Benchmark for LiFe(HPO3)2 (I-42d)

Volume
- calculated, r2SCAN+U: 11.7 Å³/atom
- lab: 11.66 Å³/atom (293 K, diffraction)